DFT results

1. tetragonal Ti₂Sm₂O₅S₂ (space group I4/mmm): PBE+D3 (remark: 4f levels left out) calculated minimum direct band gap 0.84 eV [measured: band gap = 2.0 eV (approximate value)]
2. spinel zinc gallate: RPBE formation energy -1.60 eV/atom
3. half-Heusler NiHoSb: HSEsol cell parameter a 6.218 Å [measured: a = 6.262 Å (powder)]
4. Gd(NO3)(OH)2 (space group P21): HSEsol formation energy -1.62 eV/atom
5. tetragonal Au₂Ti (space group I4/mmm): MACE-MPA-0 (a learned potential that was trained on PBE), at its own relaxed structure and not DFT's formation energy -0.43 eV/atom
6. gadolinium gallium garnet (Gd₃Ga₅O₁₂): revPBE volume per atom 12.5 Å3/atom [measured: volume = 11.87 Å³/atom (diffraction)]
7. tetragonal Ag₂KPS₄ (space group I4̄2m): PBE formation energy -0.48 eV/atom
8. orthorhombic cesium lead bromide (space group Pnma): r2SCAN+rVV10 εs 16.6 [measured: static permittivity = 20.5 (MHz dielectric measurement)]
9. rhombohedral nickel orthotellurate (Ni₃TeO₆) (space group R3): HSE06+D3 (remark: D3 may have made this false) cell parameter a 5.076 Å, c-axis length 13.680 Å [measured: a = 5.109, c = 13.767 Å (292 K, X-ray diffraction)]
10. chalcopyrite copper gallium diselenide: BEEF-vdW bulk modulus K 54 GPa [measured: bulk modulus = 71 GPa (chalcopyrite)]
11. LiSn2As2 (space group R-3m): vdW-DF-cx formation energy -0.26 eV/atom
12. thiospinel V₂CuS₄: optB86b-vdW cell parameter a 9.772 Å [measured: a = 9.824 Å (spinel)]
13. pyrite-type osmium disulfide (space group Pa3̄): PBE volume per atom 15.1 Å3/atom [measured: volume = 14.79 Å³/atom (diffraction)]
14. monoclinic ZnB₁₂O₂₄H₁₀ (space group P2₁/c): HSE06 formation energy -2.03 eV/atom
15. HgCr2Se4 (space group Fd-3m): rVV10 cell parameter a 10.961 Å [measured: a = 10.743 Å (spinel)]
16. FeSi-type GaPd: OFR2 longitudinal wave velocity vl 4.77 km/s, transverse sound speed cT 2.38 km/s, ΘD 325 K
17. rhombohedral scandium chloride (ScCl₃) (space group R3̄): HSEsol calculated minimum direct band gap 5.46 eV
18. hexagonal Ni₃Ce₇ (space group P6₃mc): HSE06 volume per atom 27.7 Å3/atom
19. cubic antimony trioxide: PBE+D3 formation energy -1.31 eV/atom [measured: formation enthalpy = -1409.2 kJ/mol for Sb4O6 (cubic, 298 K)]
20. AlN (space group F-43m): RPBE cell parameter a 4.430 Å [measured: a = 4.37 Å (zincblende)]
21. monoclinic In₂Ag₂GeSe₆ (space group Cc): SCAN volume per atom 26.6 Å3/atom [measured: volume = 25.76 Å³/atom (diffraction)]
22. GdRh (space group Pm-3m): revPBE cell parameter a 3.487 Å [measured: a = 3.44 Å (CsCl type)]
23. beta-iron disilicide: r2SCAN cell parameter a 9.810 Å, b-axis lattice constant 7.700 Å, c-axis length 7.751 Å [measured: a = 9.863, b = 7.791, c = 7.833 Å (diffraction, on the paper's own axes)]
24. monoclinic cerium phosphate (CePO₄) (space group P2₁/c): PBE0 calculated electronic band gap 5.47 eV